DFT results

formula & space group & system & experiment & functional & remark & result \\
\hline
Cd$_{3}$Mg$_{2}$S$_{4}$Te & #119 & - & - & WC & doubtful: it includes the strain energy of another functional's geometry & formation energy -0.87 eV per atom \\
orthorhombic tungsten diphosphide & - & - & volume 14.64 Å³/atom (diffraction) & r2SCAN & - & volume 14.8 Å³ per atom \\
ScInAlN3 & P3m1 & - & - & PET-OMat-S (machine-learned potential) & without LO-TO splitting & highest zone-center phonon frequency 644 cm⁻¹ \\
In$_{2}$PAs & #115 & [001] axis strained uniaxially by +2.25% & - & PBEsol & - & lattice constant a 4.203 Å; lattice constant c 6.108 Å; density 5.163 g/cm³; mean distance to the nearest neighbour 2.583 Å; shortest distance from In to its first shell of neighbours 2.568 Å; longest distance from In to its first shell of neighbours 2.628 Å \\
HgLiP & #216 & - & - & PET-MAD-S 1.6+D3(BJ) (machine-learned potential) & - & lowest optical phonon at the zone centre (negative if imaginary) 153.3 cm⁻¹ \\
CuY$_{2}$NaS$_{4}$ & #63 & [001] axis strained uniaxially by +1.5% & - & MACE-MPA-0+D3(BJ) (machine-learned potential) & - & energy relative to the unstrained cell 1.290 meV/atom; uniaxial stress, positive in tension 1.316 GPa \\
SiC (carborundum) & #119 & - & - & r2SCAN & - & density of states within about 0.2 eV of the Fermi level 0.222 states/eV per atom \\
CuBiAsCl & R3m & - & - & MACE-MPA-0+D3(BJ) (machine-learned potential) & - & formation energy -0.19 eV per atom \\
MgZnF4 & Cmmm & - & - & revPBE & - & volume 12.2 Å³ per atom \\
In4Sb3P & P-43m & on the lattice of In4As3P & - & MACE-MPA-0 (machine-learned potential) & - & longitudinal speed of sound in a polycrystal 4.016 km/s; transverse speed of sound in a polycrystal 1.378 km/s; elastic Debye temperature 152.0 K \\
MnRhSi & Pnma & - & - & MACE-MPA-0 (machine-learned potential) & - & formation energy -0.61 eV per atom \\
BiSbS$_{3}$ & - & 2D form & - & LDA & - & electron affinity 5.47 eV \\
Zn$_{2}$SSe & #156 & - & - & PBE & - & lowest optical phonon at the zone centre (negative if imaginary) 60.51 cm⁻¹ \\
rocksalt lead monotelluride & - & (110) biaxial strain, ε = -1.5% & - & rev-vdW-DF2 & - & energy relative to the unstrained cell 4.063 meV/atom; mean in-plane stress, positive in tension -1.233 GPa \\
PbSi$_{5}$N$_{8}$ & #166 & - & - & PBEsol & - & volume 9.4 Å³ per atom \\
TiCuRbN$_{2}$ & #115 & [100] axis strained uniaxially by +1.5% & - & PBEsol & - & volume 16.5 Å³ per atom \\
Ir4SiGe3 & I4mm & - & - & PBE & - & density of states within about 0.2 eV of the Fermi level 0.748 states/eV per atom \\
NiClI & - & 2D form, biaxial strain ε$_{∥}$ = +1% & - & PBEsol & - & mean distance to the nearest neighbour 2.513 Å; height between the outermost atoms 2.741 Å; shortest distance from Cl to its first shell of neighbours 2.446 Å; longest distance from Cl to its first shell of neighbours 2.446 Å \\
YInO$_{3}$ (yttrium indate) & #161 & - & - & PBEsol & - & elastic constant C13 102.7 GPa; elastic constant C33 175.9 GPa; elastic constant C44 58.06 GPa; Poisson's ratio (Hill average) 0.331; longitudinal speed of sound in a polycrystal 6.043 km/s; transverse speed of sound in a polycrystal 3.036 km/s \\
GeSi$_{9}$ & #160 & - & - & GFN1-xTB (tight binding) & - & hole mass (harmonic mean over directions) 0.291 m_e \\
Ga$_{3}$In$_{4}$Sb$_{7}$ & #160 & - & - & PET-OMat-S (machine-learned potential) & - & volume 33.8 Å³ per atom \\
TiAl$_{2}$BaO$_{6}$ & #123 & - & - & PBEsol & - & mean electron effective mass 0.92 electron masses \\
calcite-type iron(III) borate & - & ferromagnetic (0001) planes stacked antiferromagnetically & - & HSE03 & - & net magnetic moment 0.00 μB per atom \\
ZnCdMgO$_{3}$ & #156 & (11$\bar{2}$0) biaxial strain, ε = -2% & - & PBEsol & - & lowest optical phonon at the zone centre (negative if imaginary) 107.2 cm⁻¹ \\